Calculated properties

compound & space group & system & measured & functional & remark & result \\
\hline
ZnTiCl6 & R-3 & - & - & PET-MAD-S 1.6 (machine-learned potential) & - & K$_0$ 33 GPa \\
orthorhombic CuMg$_4$Se$_5$ & Immm & - & - & PBEsol & - & enthalpy of formation -1.0 eV per atom \\
hexagonal Fe$_6$BSi$_2$ & P$\bar{6}$2m & +3% isotropic strain within the (0001) plane & - & HSE06 & - & DOS within ~0.2 eV of E$_F$ 0.353 states/eV per atom; spin polarization near the Fermi level -34.59 %; maximum local spin moment 2.794 Bohr magnetons; strain-induced change in total energy 19.61 meV/atom; direction-averaged in-plane stress σ$_{ip}$ (positive for tension) 8.606 GPa \\
cubic CdPt$_2$Sc & Fm$\bar{3}$m & - & - & SevenNet-l3i5 (machine-learned potential) & doubtful: the cell is unstable against strain in DFT & elastic constant C$_{11}$ 118.5 GPa; elastic constant C$_{12}$ 146.9 GPa; elastic constant C$_{44}$ 45.77 GPa \\
Fe2BC & P-6m2 & - & - & PBEsol & - & enthalpy of formation 0.0 eV per atom \\
monoclinic C$_8$H$_{10}$N$_2$ & P2$_1$/c & at 4 GPa & - & r2SCAN+D3(BJ) & - & direction-averaged hole mass m$_h$ (harmonic mean) 1.319 m₀ \\
perovskite TaKO$_3$ & - & -0.5% isotropic strain within the (110) plane & - & r²SCAN & doubtful & direction-averaged hole mass m$_h$ (harmonic mean) 1.463 m₀ \\
triclinic C$_{16}$H$_{11}$ClO & P1 & - & - & LDA & - & calculated direct gap E$_g$,dir 2.195 eV \\
trigonal TiMg$_2$S$_4$ & P$\bar{3}$m1 & - & - & r²SCAN & - & CBM effective mass 0.65 m₀ \\
Gd6GeTe3Se2 & C2/m & - & - & MACE-MPA-0 (machine-learned potential) & not the ground state & softest optical mode frequency at q = 0 (negative if unstable) 57.74 cm⁻¹ \\
triclinic C$_4$H$_5$BrN$_2$O & P$\bar{1}$ & at 2 GPa & - & r2SCAN+D3(BJ) & - & maximum distance from H to its first-shell neighbors 1.091 Å; (V − V$_0$)/V$_0$ -11.35 % \\
orthorhombic CuAlBaS$_3$ & Cmcm & - & - & PET-MAD-S 1.6 (machine-learned potential) & - & Voigt–Reuss–Hill shear modulus 36.53 GPa; Young's modulus (Voigt–Reuss–Hill average) 92.55 GPa; isotropic Poisson ratio (VRH) 0.267; longitudinal sound velocity v$_l$ (polycrystalline) 5.070 km s⁻¹; polycrystalline shear wave velocity 2.859 km s⁻¹; Debye temperature Θ$_D$ from the average sound velocity 348.4 K \\
orthorhombic TaTlF$_8$ & Amm2 & - & - & WC & - & enthalpy of formation -2.7 eV per atom \\
trigonal Sn$_3$NbS$_3$Se$_5$ & P3m1 & at 1 GPa & - & HSE06+D3(BJ) & - & DOS within ~0.4 eV of E$_F$ 0.249 states/eV per atom \\
hexagonal Ni$_3$PtSiGe & P$\bar{6}$m2 & - & - & MGGAC & - & reflectance at 589 nm 46.99 %; index of refraction at 589 nm 2.726; optical extinction coefficient at a wavelength of 589 nm 2.586; index of refraction at 193 nm 1.994; optical extinction coefficient at a wavelength of 193 nm 1.928 \\
tetragonal Al$_4$CuPt$_5$ & P4/mmm & - & - & PBEsol+SOC & - & DOS within ~0.2 eV of E$_F$ 0.286 states/eV per atom \\
tetragonal BiIn$_4$Te$_3$ & I4/mmm & - & - & HSE06 & doubtful: it includes the strain energy of another functional's geometry & enthalpy of formation -0.3 eV per atom \\
C52H46O4 & P-1 & at 1 GPa & C52H46O4 (P-1) at ambient pressure: volume = 9.51 Å³/atom (100 K, diffraction) & r2SCAN+D3(BJ) & - & volume per atom 8 Å³ per atom \\
orthorhombic NiSi & Pmmn & strained +3.38% in shear between [001] and [010] & - & r²SCAN & - & mean NN distance 2.333 Å; minimum first-shell coordination distance d$_{min}$ of Si 2.333 Å; maximum distance from Si to its first-shell neighbors 2.390 Å \\
rhombohedral Mg$_3$Hg$_2$Se$_5$ & R3m & - & - & SevenNet-0 (machine-learned potential) & - & K$_0$ 45 GPa \\
rhombohedral Au$_3$Mo & R$\bar{3}$m & - & - & EAM (force field) & - & elastic constant C$_{44}$ 23.56 GPa; isotropic Poisson ratio (VRH) 0.409; longitudinal sound velocity v$_l$ (polycrystalline) 3.371 km s⁻¹; polycrystalline shear wave velocity 1.321 km s⁻¹; Debye temperature Θ$_D$ from the average sound velocity 173.2 K \\
cubic TiYF$_6$ & Fm$\bar{3}$m & -0.5% isotropic strain within the (110) plane & - & r²SCAN & doubtful: the run may have ended in a false, metastable or unconverged electronic or spin state & mean NN distance 1.990 Å; minimum first-shell coordination distance d$_{min}$ of F 1.961 Å; maximum distance from F to its first-shell neighbors 2.172 Å; lattice strain Δd/d$_0$ of the (110) planes 0.453 % \\
monoclinic Zr$_4$AsSe$_5$ & C2/m & +2.4% (001) biaxial strain, out-of-plane dimension fixed & - & r²SCAN & - & mean NN distance 2.719 Å; minimum first-shell coordination distance d$_{min}$ of Zr 2.682 Å; maximum distance from Zr to its first-shell neighbors 2.827 Å \\
rhombohedral CrVW$_3$N$_5$ & R3m & - & - & PBEsol & not the ground state & DOS within ~0.2 eV of E$_F$ 0.616 states/eV per atom; spin polarization near the Fermi level 13.46 %; maximum local spin moment 2.371 Bohr magnetons \\
hexagonal Xe & P6$_3$/mmc & - & - & PET-OMat-S+D3(BJ) (machine-learned potential) & - & energy relative to fcc 1.34 meV/atom \\
tetragonal Fe$_5$ZrSc$_4$ & P4/mmm & at 4 GPa & - & r²SCAN & doubtful: the run may have ended in a false, metastable or unconverged electronic or spin state & a 3.205 Å; cell length c 15.14 Å; ρ 5.874 g/cm³; mean NN distance 2.696 Å; minimum first-shell coordination distance d$_{min}$ of Sc 2.655 Å; maximum distance from Sc to its first-shell neighbors 2.812 Å \\
rhombohedral CaSrCsO$_6$Br & R3 & - & - & r²SCAN & doubtful: two programs disagree under PBEsol & enthalpy of formation -1.4 eV per atom \\
tetragonal CuEuSF & P4/nmm & - & - & r²SCAN & - & maximum local spin moment 6.552 Bohr magnetons \\
orthorhombic WSiO$_4$ & Pmmm & Pmm2-ordered, unlike-pair fraction 50% & - & vdW-DF & doubtful: it includes the strain energy of another functional's geometry & enthalpy of formation -2.1 eV per atom \\
monoclinic Ge$_2$SeTe & Cm & +3% (001) biaxial strain, out-of-plane dimension fixed & - & GW (G0W0@r2SCAN) & - & calculated direct gap E$_g$,dir 1.046 eV \\
orthorhombic Nb$_2$Ta$_3$C$_5$ & Immm & +2.25% (010) biaxial strain, out-of-plane dimension fixed & - & PBEsol & - & calculated electronic band gap 0.0 eV \\
monoclinic Ge$_4$SeTe$_3$ & Cm & -2.4% isotropic strain within the (001) plane & - & HSE06 & - & volume per atom 26 Å³ per atom \\